Simulation summary

Within DFT-r2SCAN, Na2Zn(PO4)(OH) (space group P21/c, #14) is found to have a compression modulus of 56 GPa.

Within DFT-r2SCAN, LiZn4Hf4N8 (space group P3m1) (no spin) is found to have a formation energy per atom of -1.1 eV atom⁻¹.

Within r2SCAN+U, MgMn3O4 (space group Pm-3m, #221) is found to have a maximum atomic magnetic moment μ_max of 4.22 μ_B, a saturation magnetisation μ_0M_s of 0.00 T and an energy of the lowest non-ferromagnetic order relative to the ferromagnetic state of -73 meV per magnetic atom.

Within DFT-r2SCAN, Y11Ge10 (space group I4/mmm, #139) is found to have a calculated band-gap energy of 0.0 eV.

Within DFT-PBEsol, Mo2AlC MAX phase (space group P63/mmc, #194) is found to have a D_calc of 7.36 g/cm^3, an energy relative to competing phases of 37 meV per atom and a Fermi-level density of states of 0.45 per eV per atom.

Bi3SbSe3 (space group P21/m, #11) was studied in r2SCAN+rVV10 (remark: without spin-orbit coupling), where its calculated band-gap energy equals 0.6 eV.

A (001) slab of MgCd4Te5 (space group I-4m2, #119) was studied in r2SCAN+rVV10, where its surface energy equals 0.5 J/m².

Li2NiSnO4 (space group P2/m) was studied in DFT-HSE06, where its calculated band-gap energy equals 3.9 eV.

Na3SbSe3 (space group P213, #198) was studied in r2SCAN+rVV10, where its formation energy per atom equals -1.0 eV atom⁻¹.

Nb3AlC (space group Cmcm, #63) was studied in DFT-r2SCAN, where its surface energy γ of the lowest-energy face in its most stable termination at the carbon-rich limit equals 2.27 J/m² and its work function of the most stable termination of the lowest-energy surface in the C-rich limit equals 4.41 eV.

Within RPBE, the (114) surface of Pd4ZnSi (space group Pnma) is found to have a surface energy of 1.0 J/m².

Within r2SCAN+rVV10, NaPd2Te3 (space group P-3m1, #164) is found to have a shear modulus G of 14 GPa and an elastic modulus (E) of 36 GPa.

Within RPBE, a (11-2) slab of Ni3Pt7 (space group C2/m, #12) (remark: on (11−2), next to Ni and Pt) is found to have a RPBE energy barrier for N2 dissociation from the molecularly adsorbed state of 2.74 eV, an activation barrier E_a for dissociating gaseous N2 on the surface, calculated with the RPBE functional of 2.66 eV, a RPBE energy of N2 fragments coadsorbed on neighboring sites of 1.06 eV and a N2 dissociation TS energy (RPBE) of 2.662 eV.

SmPt3Se4 (space group Pm-3n, #223) was studied in DFT-r2SCAN, where its volume per atom equals 21 Å3/atom.

Within DFT-HSE06, Ba15PbHf4Ti12O48 (space group Cm) is found to have a net spin moment of 0.0 μB per atom.

NaGdS2 (space group R-3m, #166) was studied in DFT-r2SCAN, where its net spin moment equals 0.0 μB per atom. Experimentally, it has a saturation moment per atom of 1.8 μB (powder, 0.5 K, SQUID magnetometry).

TaGeSi (space group P3212, #153) was studied in DFT-r2SCAN, where its shear modulus G equals 137 GPa and its elastic modulus (E) equals 327 GPa.

Hg3Cd8NbSe12 (space group P1, #1) was studied in r2SCAN+rVV10, where its shear modulus G equals 12 GPa and its elastic modulus (E) equals 33 GPa.

RbAsF6 (space group R-3, #148) was studied in r2SCAN+rVV10, where its net spin moment equals 0.0 μB per atom.

Within DFT-HSE06, Ba2Sn (space group Pnma, #62) is found to have a calculated E_g (direct) of 0.36 eV and a calculated energy gap including spin-orbit interaction of 0.36 eV.

Within evGW0 from r2SCAN, Na4Ge2Si3O12 (space group R-3c, #167) is found to have a lowest direct quasiparticle bandgap at the evGW₀ level of 7.56 eV.

Within r2SCAN+rVV10, Li2TeCl6 (space group P-31m, #162) is found to have a volume per atom of 23 Å3/atom.

Within DFT-r2SCAN, TaCo3Ga2 (space group P-3m1, #164) (remark: 67% if the elements aren't told apart) is found to have an area fraction of the dominant facet family in the Wulff shape of 34 %.

Ag24RhP7Te32 (space group P1, #1) was studied in r2SCAN+rVV10, where its net spin moment equals 0.0 μB per atom.

The (102) surface of GaAl3As4 (space group I-42m) was studied in DFT-r2SCAN, where its r2SCAN molecular adsorption energy of H2 equals -0.06 eV.

Within DFT-r2SCAN, RbDyO2 (space group R-3m, #166) is found to have a formation energy per atom of -3.0 eV atom⁻¹.

Within DFT-r2SCAN, Ta3Ga2 (space group P4/mbm) is found to have a shear modulus G of 120 GPa and an elastic modulus (E) of 301 GPa.

Within DFT-r2SCAN, Zr5NiSb3 (space group P63/mcm, #193) is found to have a volume per atom of 21 Å3/atom.

Within DFT (LDA), a (0001) slab of Hf2Ga3C4 (space group P63/mmc, #194) is found to have a surface energy of 0.8 J/m².

RhGa3 (space group P42/mnm, #136) was studied in DFT-r2SCAN, where its formation energy per atom equals -0.4 eV atom⁻¹. As measured, it has a formation enthalpy of -179.6 kJ/mol (powder, high-temperature direct synthesis calorimetry).

Within r2SCAN+rVV10, CaF2 (space group Fm-3m, #225) is found to have a formation energy per atom of -4.3 eV atom⁻¹. In experiments on it, the formation enthalpy is -1220 kJ/mol (298 K).

Within DFT-r2SCAN, a (211) slab of L10 CoPd is found to have an E_vac − E_F of 4.5 eV.